PET-OMat-S (machine-learned potential) run on ZrMoSi in Fmmm, No. 69 finished: volume = 16.6 Å3/atom
hybrid DFT (HSE06) run on zinc-blende GaSb, (110) face, 4.3 Å slab finished: electron affinity = 3.67 eV [experiment: electron affinity 4.06 eV (single crystal, (110) face, photoelectric threshold minus gap)]
DFT (PBE) run on Cd₂MgZnCl₈, 2D form finished: average nearest-neighbor distance = 2.537 angstrom, vertical distance between the top and bottom atoms = 2.870 angstrom, unit-cell edge length a = 7.503 angstrom, cell length b = 13.08 angstrom, avg. distance from Zn to its 6 NNs = 2.514 angstrom, avg. distance from Mg to its 6 NNs = 2.545 angstrom
DFT (PBE) run on epsilon-Cu₃Sn in Pmmn, No. 59, (100) face, 6.4 Å slab (remark: doubtful: it includes the strain energy of another functional's geometry) finished: surface energy = 0.68 J/m^2
DFT (PBEsol) run on SnGeSe₂ in Pmc2₁, No. 26, 2D form, 1L (remark: doubtful) finished: electron affinity = 3.81 eV
DFT (PBEsol) run on L21 TiFe₂Sn, (110) face, 4.2 Å slab (remark: doubtful) finished: work function = 4.23 eV
PBE+D3(BJ) run on Ga₁₂Te₉SeS₂ in P31m, No. 157 finished: E_form = -0.36 eV per atom
r²SCAN+rVV10 run on HfSn₃S₈ in P-3m1, No. 164, 2D form, 3 ML finished: electron affinity = 5.84 eV
MACE-MPA-0 (machine-learned potential) run on ThFe₂CSi in Cmcm, No. 63, (100) face, 7.7 Å slab finished: surface energy = 1.81 J/m^2
DFT (PBEsol) run on Al₂GeSiO₇ in Cm, No. 8, (010) face, 11.8 Å slab finished: average nearest-neighbor distance = 1.716 angstrom, slab thickness between the outermost nuclei = 10.88 angstrom, shortest interatomic contact = 1.598 angstrom
DFT (PBEsol) run on In₂Ga₃AlP₆ in P3m1, No. 156 finished: unit-cell edge length a = 3.937 angstrom, c = 19.55 angstrom
DFT (PBEsol) run on hexagonal YSi₂ finished: volume = 18.6 Å3/atom [experiment: volume 17.71 Å³/atom (diffraction)]
DFT (LDA) run on Au₂AlSn in P-6m2, No. 187, (11-20) face, 8.2 Å slab (remark: doubtful: it includes the strain energy of another functional's geometry) finished: surface energy = 0.99 J/m^2
HSE06@PBE run on Ge₂SSe in P2₁/m, No. 11, 2D form, 4 ML finished: ionisation energy = 5.01 eV [experiment: Ge2SSe (alloy, Pnma): ionisation energy 5.6 eV (XPS)]
DFT (PBEsol) run on Ba₂PdO₃ in Immm, No. 71, (100) face, 9.7 Å slab finished: N(E) within ~0.2 eV of EF = 0.281 states/eV per atom
r²SCAN+D3(BJ) run on wurtzite MgTe in P6₃mc, No. 186, (10-10) face, 16.0 Å slab finished: ionisation energy = 6.11 eV
WC run on K₂BrI in P4/mmm, No. 123, (110) face, 14.8 Å slab finished: electron affinity = 1.44 eV
DFT (LDA) run on YSi2TaO8 in I-4m2, neutral Si vacancy (site 1 of 2), 36-atom cell finished: calculated largest energy gap near the Fermi level = 1.789 eV, calculated occupied-unoccupied gap = 1.789 eV
DFT (PBE) run on Ni3Al4 in C2/m, (110) surface, 3.6 Å film (remark: doubtful: it includes the strain energy of another functional's geometry) finished: surface energy = 1.60 J/m^2
PET-OMAD-S (machine-learned potential) run on AlSb in I-4m2, No. 119, (100) face, 16.3 Å slab finished: surface energy = 0.53 J/m^2
PW91 run on Li₂TaSbO₆ in R-3, No. 148, (11-20) face, 5.2 Å slab finished: ionisation energy = 6.60 eV
vdW-DF-cx run on MoReS4 in Cm, sheet, 1 layer finished: work function = 4.55 eV
DFT (r2SCAN) run on Sn₂SiGe₃ in P3m1, No. 156 finished: N(E) within ~0.4 eV of EF = 0.050 states/eV per atom
DFT (r2SCAN) run on BaSi₂ in P6/mmm, No. 191, (11-20) face, 4.1 Å slab finished: N(E) within ~0.2 eV of EF = 0.352 states/eV per atom